formula & space group & method & remark & volume [Å³/atom] & experiment \\
\hline
InCsI₂ & P3̄m1 & PET-OMAD-S (machine-learned potential) & - & 47 & - \\
ZnMgSe₂ & P6₃mc & DFT (PBE) & - & 25 & - \\
Te-I & - & MACE-MPA-0 (machine-learned potential) & doubtful: it relaxed to a cell whose proportions differ from the given one's by over 8% & 33 & volume = 33.77 Å³/atom (diffraction) \\
Y2InGaO6 & R3 & MACE-MPA-0+D3(BJ) (machine-learned potential) & - & 13 & - \\
Zr₄SrBa₃O₁₂ & Pm & SevenNet-l3i5 (machine-learned potential) & - & 15 & - \\
SnZrS₂Se₂ & P2/m & PBE+D3(BJ) & - & 24 & - \\
NbTa₅C₂N₄ & Imm2 & PET-OMat-S (machine-learned potential) & - & 12 & - \\
Sc₂GeHfO₇ & Cm & MACE-MPA-0 (machine-learned potential) & - & 14 & - \\
MgSiP₂ & R3̄m & DFT (LDA) & - & 16 & MgSiP2 (I-42d): volume = 20.65 Å³/atom (diffraction) \\
Sn₂W & P6₂22 & DFT (PBEsol) & - & 19 & - \\
CuGaI4 & C2/m & vdW-DF-cx & - & 31 & CuGaI4 (I-4): volume = 35.91 Å³/atom (diffraction) \\
antifluorite Na₂Se & - & revPBE & - & 28 & volume = 26.31 Å³/atom (diffraction) \\